{"compound": "NbRuIrCo", "space_group": "No. 47", "system": "+1.6% isotropic strain within the (001) plane", "method": "r²SCAN+rVV10", "V/N [A^3/atom]": 13.9}
{"compound": "BiOF", "space_group": "No. 166", "experiment": "BiOF (P4/nmm): band gap 3.6 eV (approximate value)", "method": "HSE06", "theoretical band-gap energy [eV]": 4.39}
{"compound": "MgSe", "space_group": "No. 36", "experiment": "MgSe (rock salt, Fm-3m): density 4.21 g/cm³", "method": "r2SCAN", "unit-cell parameter a [Å]": 4.216, "b-axis length [Å]": 7.302, "unit cell dimension c [Å]": 6.805, "ρ [g/cm³]": 3.274, "avg. NN distance r_NN [Å]": 2.570, "mean nearest-neighbour (NN) distance of magnesium for a coordination number of 4 [Å]": 2.572}
{"compound": "ordered Ba0.8Ca0.2Se", "space_group": "No. 139", "method": "PBEsol", "theoretical E_g (direct) [eV]": 1.783}
{"compound": "two-layer pseudowollastonite (CaSiO3)", "system": "ε_[001] = +2.4%, uniaxial", "experiment": "unstrained CaSiO3 (C2/c): volume 13.27 Å³/atom (diffraction)", "method": "PBEsol", "V/N [A^3/atom]": 13.2}
{"compound": "ZrIrAuAl", "space_group": "F-43m", "method": "r2SCAN", "electronic DOS in a window of about ±0.2 eV centered on the Fermi energy [states/eV per atom]": 0.551, "mean magnitude of the group velocity on the Fermi surface [10⁵ m/s]": 5.010}
{"compound": "ordered GeS0.2Te0.8", "space_group": "No. 160", "method": "PET-OMat-S (machine-learned potential)", "formation enthalpy [eV/atom]": -0.03}
{"compound": "ZrTa2C", "space_group": "Cmmm", "system": "+2% biaxial strain in the (001) plane", "method": "r2SCAN", "unit-cell parameter a [Å]": 4.931, "b-axis length [Å]": 8.904, "unit cell dimension c [Å]": 3.058, "ρ [g/cm³]": 11.50, "avg. NN distance r_NN [Å]": 2.224, "minimum first-shell distance around C [Å]": 2.144}
{"compound": "KNaYScTe4", "space_group": "No. 10", "method": "r²SCAN+D3(BJ)", "remark": "doubtful", "static dielectric constant ε_0": 15.9}
{"compound": "CaPdGeSi2", "space_group": "No. 107", "method": "HSE06", "V/N [A^3/atom]": 18.3}
{"compound": "HgZnSTe", "space_group": "No. 24", "system": "ε_[001] = +0.75%, uniaxial", "method": "vdW-DF3-opt2", "strain-induced change in total energy [meV atom⁻¹]": 0.116, "uniaxial stress (tension positive) [GPa]": 0.227}
{"compound": "SrRu2O6", "space_group": "No. 162", "method": "HSE06", "formation enthalpy [eV/atom]": -1.33}
{"compound": "3R-Lu2CCl2", "system": "under 3 GPa", "method": "HSE06+D3(BJ)", "theoretical band-gap energy [eV]": 1.62}
{"compound": "TaWMo2Si8", "space_group": "No. 47", "method": "HSE06", "V/N [A^3/atom]": 13.6}
{"compound": "ScBiS", "space_group": "No. 129", "method": "PBEsol", "V/N [A^3/atom]": 22.9}
{"compound": "TaRuRhAl", "space_group": "No. 119", "method": "PET-OMAD-S (machine-learned potential)", "formation enthalpy [eV/atom]": -0.69}
{"compound": "full-Heusler TiNi2In", "method": "AM05", "electronic DOS in a window of about ±0.2 eV centered on the Fermi energy [states/eV per atom]": 0.865, "mean magnitude of the group velocity on the Fermi surface [10⁵ m/s]": 2.881}
{"compound": "Au3PSe4", "space_group": "No. 121", "method": "optPBE-vdW", "remark": "without LO-TO splitting", "highest phonon wavenumber at q = 0 (without LO–TO splitting) [cm-1]": 294}
{"compound": "MgSc3Pd2", "space_group": "P4/mmm", "method": "PET-MAD-S 1.6 (machine-learned potential)", "compression modulus [GPa]": 66}
{"compound": "ZnTi5", "space_group": "No. 187", "method": "HSE06", "remark": "doubtful: it includes the strain energy of another functional's geometry", "formation enthalpy [eV/atom]": 0.01}
{"compound": "Ga6SbAs5", "space_group": "Cm", "method": "HSE06", "formation enthalpy [eV/atom]": -0.27}
{"compound": "Rh3Zn", "space_group": "P4/mmm", "system": "on the lattice of Cu3Zn", "method": "PBEsol", "phonon resistivity ρ_ph perpendicular to c at T = 300 K [uOhm cm]": 6.221, "phonon-limited resistivity along the c axis at 300 K [uOhm cm]": 10.03, "electron-phonon mass enhancement parameter λ": 0.277, "300 K electron mean free path [nm]": 10.06}
{"compound": "HfPdGa", "space_group": "No. 187", "method": "HSE06", "electronic DOS in a window of about ±0.2 eV centered on the Fermi energy [states/eV per atom]": 0.537}
{"compound": "AlGeO3", "space_group": "No. 162", "system": "under 10 GPa", "method": "PBEsol", "V/N [A^3/atom]": 11.0}